DFT results

compound, space group, system, method, volume per atom [Å³/atom], experimental value
orthorhombic CoPtGeSi, Pmn21, -, LDA, 13.6, -
CuInO2, R3m, -, PBEsol, 13.5, CuInO2 (R-3m): volume 13.60 Å³/atom (diffraction)
trigonal Mo2Ti4BN, P-3m1, -, PBE, 13.6, -
rhombohedral SnGe5N8, R-3m, -, PBE, 11.2, -
orthorhombic AgScSTe, Pmm2, -, PBEsol, 22.2, -
tetragonal ZrNbSi2O8, I-4m2, -, PBE, 11.0, -
cubic Pb3CaCs4Br12, Im-3m, -, LAK, 41.3, -
tetragonal MnCaSb2, I4/mmm, P = 8 GPa, PET-OMat-S (machine-learned potential), 21.2, -
cubic AlCoNb2, F-43m, -, MACE-MPA-0 (machine-learned potential), 15.4, -
WZ InAs, -, -, SevenNet-l3i5+D3(BJ) (machine-learned potential), 28.5, InAs (F-43m): volume 27.79 Å³/atom (diffraction)
cubic MgGeFe4O8, F-43m, non-spin-polarized, PBEsol, 9.5, -
rhombohedral LaFeO3, R-3c, -, PBE, 12.3, LaFeO3 (Pnma): volume 12.11 Å³/atom (diffraction)